Computed values

| crystal | symmetry | experiment | method | atomic volume [Å3/atom] |
|---|---|---|---|---|
| HgZnSi2Bi4 | I-4, no. 82 | - | HSE06 | 32.1 |
| HfS2 (hafnium(IV) sulfide) | P63mc, no. 186 | - | LDA | 21.2 |
| TaNbW10 | P-1, no. 2 | - | SevenNet-0 (machine-learned potential) | 16.4 |
| Bi2AsSe2 | C2/m | - | LDA | 26.4 |
| Sc2AgGa | Fm-3m, no. 225 | - | LDA | 18.3 |
| Na4H3F | I4/mmm, no. 139 | - | r²SCAN+SOC | 13.3 |
| Zr3O | R-3c, no. 167 | volume = 17.83 Å³/atom (diffraction) | PBEsol | 17.4 |
| AgGaPH | P3m1 | - | r²SCAN | 16.1 |